Calculated properties

HSE run on cubic Pb7SnSe8 in #225 finished: volume per atom = 29.1 Å³/atom
r²SCAN run on tetragonal Nb7Mo in #123, ε_biax = -1.5% in the (110) plane finished: volume per atom = 17.5 Å³/atom
r²SCAN run on La2Ru2GaSi in P4mm finished: volume per atom = 22.2 Å³/atom
HSE run on rhombohedral SrMnO3 (strontium manganese trioxide) in #167, FM finished: volume per atom = 10.9 Å³/atom [experimental value: SrMnO3 (P63/mmc): volume 11.64 Å³/atom (diffraction)]